Simulation summary

HgSiNAs in P3m1, no. 156 by PET-OMAD-S (machine-learned potential) -> energy of formation 0.14 eV/atom
MgCdZn2Te4 in Cm, +1.5% biaxial strain in the (001) plane by PBE+D3(BJ) -> volume 31.1 Å³/atom
Cu3Pt in Pm-3m, no. 221 by DFT-PBEsol -> lowest optical phonon at the zone centre (negative if imaginary) 143.7 cm⁻¹
MgZn3O4 in I-42m, no. 121, +1.5% biaxial strain parallel to (001) by DFT-PBEsol -> energy relative to the unstrained cell 1.328 meV/atom, mean in-plane stress, positive in tension 1.276 GPa
WMoTe4 in P-6m2, no. 187, -0.75% biaxial strain parallel to (0001) by DFT (LDA) -> theoretical band gap 0.69 eV
CoNi3Cu2Sn2 in Pm by DFT-PBEsol -> energy of formation -0.09 eV/atom
Sn2STe in P4/mmm, no. 123 by DFT-PBE -> lattice constant a 4.349 Å, lattice constant c 6.192 Å, density 5.630 g/cm³, mean distance to the nearest neighbour 3.075 Å, shortest distance from S to its first shell of neighbours 3.075 Å, longest distance from S to its first shell of neighbours 3.096 Å
Ge3Si3N8 in C2, no. 5, ε_[100] = -1%, uniaxial by DFT-PBE -> energy relative to the unstrained cell 1.126 meV/atom, uniaxial stress, positive in tension -3.256 GPa
BaSrHf2O6 in P4/mmm, no. 123, at 12 GPa by DFT-HSE06 -> theoretical band gap 5.34 eV
Zn3BiPAs2 in P-6m2 by DFT-PBEsol (remark: doubtful) -> density of states within about 0.2 eV of the Fermi level 0.126 states/eV per atom
copper antimony disulfide (CuSbS2) in R3m, no. 160 by PET-OMAD-S (machine-learned potential) (remark: without LO-TO splitting) -> top optical phonon 346 cm-1; vs experiment: CuSbS2 (chalcostibite, Pnma): highest zone-centre phonon = 335 cm⁻¹ (film, Raman)
PdCuAl4 in P4/mmm, no. 123 by PET-OMat-S (machine-learned potential) -> volume 17.0 Å³/atom
AlB3N4 in P-6m2, no. 187, at 4 GPa by PBE+D3(BJ) -> lattice constant a 2.694 Å, lattice constant c 11.92 Å, density 2.559 g/cm³, mean distance to the nearest neighbour 1.555 Å, shortest distance from N to its first shell of neighbours 1.555 Å, longest distance from N to its first shell of neighbours 1.555 Å
PbZrO3 in Amm2, +1.5% biaxial strain in the (100) plane by HSE06@PBE -> theoretical smallest direct gap 4.032 eV
Nb4MoCN4 in R3m, no. 160 by DFT-PBE -> volume 10.8 Å³/atom
Ru3Co2Ni in P4/mmm, no. 123, in the unit cell of Fe3Co2Ni by DFT-r2SCAN -> density of states within about 0.2 eV of the Fermi level 0.972 states/eV per atom, spin polarisation near the Fermi level 2.46 %, largest spin moment on one atom 1.954 μB